Simulation summary

formula, space group, method, calculated E_gap [eV], measured
barium triselenide, P-42_1m, HSE06, 1.79, "band gap 1.6 eV (powder, optical absorption edge)"